Simulation summary

| Formula | Symmetry | Case | expt. | Functional | Remark | Result |
|---|---|---|---|---|---|---|
| TiVC2 | R-3m | -3% biaxial strain in the (11-20) plane, other dimensions held | - | PET-OMAD-S (machine-learned potential) | - | E_strain 36.12 meV/atom; average in-plane stress (tensile positive) -22.90 GPa |
| MgGeO2 | P4mm | - | - | LDA | - | calculated smallest direct gap 0.902 eV |
| In3GaSe4 | I422 | -2.4% biaxial strain in the (110) plane | - | PBEsol | - | relative change in the (110) interplanar spacing 1.749 % |
| AlIn3SbN3 | R3m | - | - | PBE+D3 | - | near-Fermi-level density of states (DOS, window half-width ≈ 0.2 eV) 0.300 states/eV per atom |
| MgZn4SeTe4 | Imm2 | - | - | PBE | - | volume 29.2 Å³ per atom |
| KTiOS | Pmm2 | - | - | PBE | - | magnetic moment 0.25 μ_B/atom |
| TiNb4VN6 | Pmm2 | at 12 GPa | - | BLYP | - | near-Fermi-level density of states (DOS, window half-width ≈ 0.4 eV) 0.526 states/eV per atom |
| Mo4SSe3Te4 | P3m1 | +0.8% biaxial strain in the (0001) plane | - | PBE+D3(BJ) | - | volume 21.7 Å³ per atom |
| SrCa3F8 | Pm-3m | - | - | GW (G₀W₀@PBE) | - | calculated band-gap energy 10.48 eV |
| CdZnSe2 | R3m | +1% biaxial strain in the (0001) plane | unstrained CdZnSe2 (alloy, F-43m): band gap = 2.1 eV (experimental value quoted from Adachi's 2009 compilation) | GLLB-SC | - | calculated smallest direct gap 1.584 eV |
| LiNbO3 (lithium niobate) | C2/m | +1.6% uniaxial strain along [100], other dimensions held | - | PBEsol | doubtful | harmonic average of the effective mass of holes over crystal directions 1.499 m_e |
| SnSiO4 | I41md | - | - | SCAN | - | conduction-band effective mass 0.28 m_e |